DFT results

GGA-PBEsol run on gahnite (ZnAl2O4) finished: calculated band gap = 4.0 eV
GGA-PBEsol run on NaCl-type MgSe, under uniaxial strain of +1.5% in the [110] direction finished: Poisson's ratio (Hill average) = 0.220, longitudinal speed of sound in a polycrystal = 5.356 km/s, transverse speed of sound in a polycrystal = 3.210 km/s, elastic Debye temperature = 387.0 K
GGA-PBEsol run on perovskite CsCdF3 finished: mean electron effective mass = 0.40 electron masses
GGA-PBEsol run on hexagonal La2O3 (P-3m1), at 4 GPa finished: volume = 16 Å³ per atom [experiment: La2O3 (Ia-3) at ambient pressure: volume = 18.62 Å³/atom (diffraction)]